Calculated properties

compound	symmetry	theory	C44 [GPa]	νH	longitudinal wave velocity of the polycrystalline aggregate [km s⁻¹]	polycrystalline transverse sound velocity [km s⁻¹]	elastic-constant Debye temperature TD [K]	expt.
Ti₃Si₃N₈	P6̄	PET-OMat-S (machine-learned potential)	48.83	0.354	8.878	4.224	612.4	-
fcc Ag	-	DFT (PBEsol)	53.60	0.366	3.933	1.808	237.5	C44 46.1 GPa (A1, single crystal, 298 K, adiabatic), Poisson's ratio 0.37 (fcc, 298 K), longitudinal speed of sound 3.7 km/s, transverse speed of sound 1.66 km/s (polycrystal), Debye temperature 227 K (from the heat capacity)
Cd₂ZnS₂Se	P3m1	Stillinger-Weber (force field)	32.04	0.281	4.856	2.682	309.1	-
Al₉PtNi₂	P4/mmm	PET-OMat-S (machine-learned potential)	21.75	0.374	5.498	2.469	341.2	-